Computed values

| crystal | symmetry | case | method | remark | result | expt. |
|---|---|---|---|---|---|---|
| rhombohedral Al4PAs3 | R3m, #160 | - | AM05 | - | calculated smallest direct gap 1.849 eV | - |
| monoclinic Ta2Nb4CN2 | C2, #5 | +1% uniaxial strain along [001] | GGA-PBE | - | volume 13.7 Å³ per atom | - |
| monoclinic PbSi5C2Ge4 | Pm, #6 | on the lattice of SnSi5C2Ge4 | GGA-PBEsol | - | mean distance to the nearest neighbour 2.155 Å; mean distance from the Pb site to its 6 nearest neighbours 2.913 Å | - |
| trigonal InGaSb2 | P3m1, #156 | - | GGA-PBE | - | volume 33.3 Å³ per atom | - |
| cubic MnNiAgGe | F-43m, #216 | - | GGA-PBE | - | density of states within about 0.2 eV of the Fermi level 0.445 states/eV per atom; mean Fermi velocity 4.847 10⁵ m/s; spin polarisation near the Fermi level 1.08 %; largest spin moment on one atom 3.952 μB | - |
| Sn2Ge2Se5S3 | - | sheet | GGA-PBE | doubtful | electron affinity 5.39 eV | - |
| In8N7P | Cm | - | SevenNet-l3i5 (machine-learned potential) | - | formation energy 0.08 eV per atom | - |
| orthorhombic HfZrO4 | Cmmm, #65 | +1.5% biaxial strain in the (001) plane, other dimensions held | GGA-PBEsol | - | calculated band gap 3.41 eV | - |
| SnGeSi2O8 | P1 | - | GGA-PBE | doubtful | hole mass (harmonic mean over directions) 3.367 m_e | - |
| hexagonal NbAs | P6_3/mmc, #194 | - | GGA-PBE | doubtful: it includes the strain energy of another functional's geometry | formation energy -0.43 eV per atom | - |
| matlockite (PbFCl) | P4/nmm, #129 | at 6 GPa | PET-OMat-S (machine-learned potential) | - | volume 19.1 Å³ per atom | PbFCl (P4/nmm) at ambient pressure: volume 20.32 Å³/atom (diffraction) |
| monoclinic SnGe2Se3 | Cm, #8 | - | GGA-PBEsol | - | volume 23.4 Å³ per atom | - |
| Hg2SSe | R-3m | - | GGA-PBE | without LO-TO splitting | highest zone-center phonon frequency 169 cm⁻¹ | - |
| HfGe3O8 | P2 | - | MACE-MPA-0 (machine-learned potential) | - | formation energy -2.21 eV per atom | - |
| Cs2Ca2Cl5Br | Cmmm | - | HSE06@PBE | - | calculated smallest direct gap 6.405 eV | - |
| orthorhombic AuPb2Si2 | Aea2, #41 | - | SevenNet-0 (machine-learned potential) | - | formation energy 0.11 eV per atom | - |